Simulation summary

Compound & Symmetry & System & Theory & Result & expt. \\
\hline
tetragonal Ni₂CaAs₂ & No. 139 & - & r2SCAN & calculated density 6.248 g/cm3; average nearest-neighbor distance 2.503 Å; a 4.053 Å; cell length c 9.941 Å; average Ni-site bond length (4 nearest neighbors) 2.341 Å & a = 4.055, c = 9.921 Å (collapsed-tetragonal ThCr2Si2-type, single crystal, 300 K, single-crystal XRD) \\
tetragonal Ga₅AuTe₈ & No. 111 & - & r2SCAN & calculated density 5.966 g/cm3; average nearest-neighbor distance 2.639 Å; a 5.957 Å; cell length c 12.28 Å; average Au-site bond length (4 nearest neighbors) 2.726 Å & - \\
NaYSe2 & P-3m1 & - & r2SCAN & calculated density 4.317 g/cm3; average nearest-neighbor distance 2.920 Å; a 4.082 Å; cell length c 7.194 Å; average Y-site bond length (6 nearest neighbors) 2.873 Å & - \\
cubic In₃AlTe₄ & No. 221 & - & r2SCAN & calculated density 6.316 g/cm3; average nearest-neighbor distance 3.072 Å; a 6.143 Å; average distance between In and its 6 nearest neighbours 3.072 Å; average distance between Al and its 6 nearest neighbours 3.072 Å & - \\
cubic Ag₅Sr & No. 216 & - & r2SCAN & calculated density 8.319 g/cm3; average nearest-neighbor distance 2.957 Å; a 7.940 Å; mean first-shell distance at the Ag site 3.015 Å & Ag5Sr (hexagonal, P6/mmm): density = 8.16 g/cm³ \\
monoclinic ZnSrBaTeO₆ & No. 8 & - & r2SCAN & calculated density 6.532 g/cm3; average nearest-neighbor distance 2.105 Å; a 9.856 Å; unit cell dimension b 5.696 Å; cell length c 5.707 Å; lattice angle β of the conventional cell 125.4 ° & - \\
Sc2CuSn & F-43m & - & PBEsol & calculated density 5.849 g/cm3; average nearest-neighbor distance 2.928 Å; a 6.761 Å; average Sc-site bond length (8 nearest neighbors) 2.928 Å & - \\
K2NaAgF6 & Fm-3m & - & r2SCAN & calculated density 3.498 g/cm3; average nearest-neighbor distance 2.266 Å; a 8.497 Å; average Ag-site bond length (6 nearest neighbors) 2.067 Å & - \\
Li & Im-3m & +1.2% uniaxial strain along [001] & r2SCAN & calculated density 0.549 g/cm3; average nearest-neighbor distance 3.010 Å; minimum distance from Li to its nearest neighbors 3.010 Å; maximum distance from Li to its first-shell neighbors 3.010 Å; avg. transverse strain εT -0.652 % & unstrained Li (Im-3m): density = 0.534 g/cm³ (at STP) \\
rhombohedral GePb₃C₃Sn & No. 160 & - & r2SCAN & calculated density 8.240 g/cm3; average nearest-neighbor distance 2.300 Å; a 3.584 Å; cell length c 46.13 Å; mean first-shell distance at the Pb site 2.279 Å & - \\
tetragonal Ta₂ZnS₆ & No. 136 & - & r2SCAN & calculated density 5.603 g/cm3; average nearest-neighbor distance 2.418 Å; a 5.878 Å; cell length c 10.63 Å; average S-site bond length (3 nearest neighbors) 2.452 Å & - \\
CuS & Pmmn & - & r2SCAN+D3(BJ) & calculated density 4.711 g/cm3; average nearest-neighbor distance 2.280 Å; a 3.742 Å; unit cell dimension b 3.746 Å; cell length c 4.809 Å; average S-site bond length (4 nearest neighbors) 2.280 Å & CuS (covellite, P63/mmc): density = 4.7 g/cm³ (specific gravity) \\